Computed values

Task: estimate the DFT-PBEsol result for Ca6As2Cl3Br3 (Pmmm) (-4.5% biaxial strain in the (001) plane).
Answer: volume 25.5 Å³ per atom

Q: What does DFT-PBEsol give for a sheet of TiSSe?
A: The computed band gap is 0.40 eV.

Q: What does DFT-PBEsol give for Be2CrCo (Fm-3m)?
A: The bulk modulus is 169 GPa.

Q: What does DFT-PBEsol give for Ta3VC4 (Pmmm, #47)?
A: The density of states within about 0.2 eV of the Fermi level is 0.386 states/eV per atom.

Task: estimate the PET-OMAD-S (machine-learned potential) result for SrPbTi2O6 (P4/mmm, #123) (at 6 GPa).
Answer: volume 11.5 Å³ per atom

Q: What does GFN1-xTB (tight binding) give for NiSi2 (Fm-3m) (at 3 GPa) (remark: without LO-TO splitting)?
A: The highest zone-center phonon is 213 cm⁻¹.

Task: estimate the MACE-MPA-0 (machine-learned potential) result for Co3Ni2Si10 (Immm, #71) (-2% biaxial strain in the (001) plane).
Answer: volume 12.8 Å³ per atom

In experiments on Sn (I41/amd), the volume is 27.05 Å³/atom (diffraction).
Q: What does DFT-r2SCAN give for R8 Sn?
A: The volume is 31.5 Å³ per atom.

Task: estimate the SevenNet-0 (machine-learned potential) result for ThSbTe (P4/nmm, #129) (+2% biaxial strain in the (100) plane).
Answer: energy relative to the unstrained cell 4.691 meV/atom and mean in-plane stress, positive in tension 1.300 GPa

Q: What does MACE-MPA-0 (machine-learned potential) give for Eu2AgCuP2 (P-6m2, #187)?
A: The bulk modulus is 66 GPa.

Task: estimate the DFT-PBEsol result for BC2N (P2221, #17) (+2% uniaxial strain along [001], other dimensions held).
Answer: lowest optical phonon at the zone centre (negative if imaginary) 681.2 cm⁻¹ and mean electronic relative permittivity 5.708

Q: What does r²SCAN+D3(BJ) give for AlGa3Sb4 (Cm, #8) (remark: doubtful: it includes the strain energy of another functional's geometry)?
A: The formation energy is -0.19 eV per atom.

Task: estimate the PET-MAD-S 1.6 (machine-learned potential) result for BiTaSe4 (C2/c) (remark: doubtful: it relaxed to a cell whose proportions differ from the given one's by over 8%).
Answer: elastic Debye temperature 166.5 K

Q: What does RPBE give for BaMgPCl (P4/nmm, #129) (on the lattice of BaMgAsCl)?
A: The density of states within about 0.2 eV of the Fermi level is 0.091 states/eV per atom.

Task: estimate the PET-OMat-S (machine-learned potential) result for FeNiO3 (R-3, #148) (-1% biaxial strain in the (10-10) plane).
Answer: volume 10.1 Å³ per atom

Task: estimate the HSE03 result for TiSnO4 (Pnc2) (-1.6% uniaxial strain along [010]).
Answer: computed smallest direct gap 4.221 eV

Q: What does DFT (LDA) give for Cd2ZnCl6 (C2/m, #12) (+1.6% biaxial strain in the (010) plane, other dimensions held)?
A: The energy relative to the unstrained cell is 2.374 meV/atom and the mean in-plane stress, positive in tension is 1.020 GPa.

Task: estimate the PBE+D3(BJ) result for GaSb (Pa-3, #205).
Answer: density of states within about 0.4 eV of the Fermi level 0.174 states/eV per atom

Q: What does DFT-PBE give for Ba2PbSnO6 (P4/mmm, #123) (-1.5% biaxial strain in the (001) plane)?
A: The energy relative to the unstrained cell is 5.870 meV/atom and the mean in-plane stress, positive in tension is -3.973 GPa.

Q: What does MACE-MPA-0 (machine-learned potential) give for SrPbNb2O6 (P4/mmm, #123) (remark: without LO-TO splitting)?
A: The highest zone-center phonon is 535 cm⁻¹.

Task: estimate the DFT-PBE result for TaNb2C3 (P2/m, #10) (on the lattice of TaNb2N3).
Answer: density of states within about 0.4 eV of the Fermi level 0.329 states/eV per atom

In experiments on Sc2O3 (Ia-3), the shear modulus is 90.5 GPa (on a polycrystal) and the Young's modulus is 241.24 GPa (ceramic, transparent, low porosity).
Task: estimate the MACE-MPA-0 (machine-learned potential) result for A-type Sc2O3.
Answer: shear modulus (Hill average) 42.97 GPa, Young's modulus (Hill average) 118.8 GPa, elastic constant C11 298.6 GPa, elastic constant C12 149.6 GPa, elastic constant C13 117.9 GPa and elastic constant C33 197.1 GPa

Q: What does DFT (LDA) give for B2NP (P-4m2, #115) (remark: without LO-TO splitting)?
A: The highest zone-center phonon is 923 cm⁻¹.

Task: estimate the DFT (LDA) result for NaTlO (P63mc, #186) (+1% biaxial strain in the (0001) plane).
Answer: hole mass (harmonic mean over directions) 1.569 m_e

Q: What does DFT-PBEsol give for InGa2AlAs4 (Pm, #6) (+2.4% uniaxial strain along [010], other dimensions held) (remark: doubtful: the gap is so narrow that the bands may be inverted)?
A: The hole mass (harmonic mean over directions) is 0.060 m_e.

Measurements on ZnO (P63mc) find a band gap of 3.2 eV (300 K).
Q: What does HSE06@PBE give for body-centered tetragonal ZnO?
A: The computed smallest direct gap is 2.468 eV.

Q: What does DFT-PBEsol give for NaC (I41/acd, #142) (+2.25% biaxial strain in the (001) plane)?
A: The computed band gap is 3.45 eV.

Q: What does PET-OMat-S (machine-learned potential) give for hcp Ag (P63/mmc) (+1.5% biaxial strain in the (0001) plane)?
A: The energy relative to the unstrained cell is 3.296 meV/atom and the mean in-plane stress, positive in tension is 1.862 GPa.

Task: estimate the DFT-r2SCAN result for MoNi (P4/mmm, #123).
Answer: lowest optical phonon at the zone centre (negative if imaginary) 182.5 cm⁻¹

Task: estimate the PET-OMAD-S (machine-learned potential) result for HfTaTi2Si4 (Pm, #6).
Answer: bulk modulus 158 GPa

Task: estimate the DFT-PBEsol result for Pd2Co2GeSi (P-6m2, #187) (remark: not the ground state).
Answer: volume 12.7 Å³ per atom

Experiment gives HfN (B1, Fm-3m) a Debye temperature of 421 K (calorimetric, computed per mole of metal atoms only, low-temperature specific heat). Experiment gives HfN (cubic, Fm-3m) a Poisson's ratio of 0.25.
Task: estimate the DFT-PBE result for HfN (P63/mmc).
Answer: elastic constant C33 531.5 GPa, elastic constant C44 108.8 GPa, Poisson's ratio (Hill average) 0.252, longitudinal speed of sound in a polycrystal 5.798 km/s, transverse speed of sound in a polycrystal 3.337 km/s and elastic Debye temperature 484.2 K